DFT results

## YAgAl (#187), (11-20) surface, 6.9 Å thick
HSE12s results
remark: doubtful: it includes the strain energy of another functional's geometry
surface energy γ: 1.29 J/m2

## HgZn3STe3 (Amm2)
hybrid DFT (HSE06) results
formation energy per atom: -0.55 eV per atom

## AgNCO (#63)
optB88-vdW results
calculated largest gap near EF: 2.207 eV
calculated energy gap between occupied and unoccupied states: 2.207 eV
experiment: optical gap = 4.0 eV (optical)

## UNi2Sn (#225), (110) surface, 4.5 Å thick
PBEsol+SOC results
DOS within ~0.2 eV of EF: 2.002 states/eV per atom
maximum site-projected spin moment: 1.462 Bohr magnetons
maximum absolute local orbital moment: 1.968 Bohr magnetons